YbCu4Ga8 (I4/mmm): theory against experiment

Volume. Calculations give 15.15 Å³/atom with DFT (r2SCAN). Experiment gives 14.84 Å³/atom (296 K, diffraction).